DFT results

In experiments on unstrained InP (F-43m), the volume is 25.03 Å³/atom (diffraction).
Task: estimate the DFT-LDA result for zinc blende indium monophosphide (-0.75% [110] uniaxial strain).
Answer: volume 25 Å³/atom

Q: What does PET-OMAD-S (machine-learned potential) give for Ir2Pd (I4/mmm) (-2% [001] uniaxial strain)?
A: The volume is 14 Å³/atom.

Task: estimate the MACE-MPA-0 (machine-learned potential) result for hafnium(IV) sulfide (P4_2/nmc).
Answer: volume 21 Å³/atom

Task: estimate the Stillinger-Weber (force field) result for Cd6SSe5 (P3m1).
Answer: volume 27 Å³/atom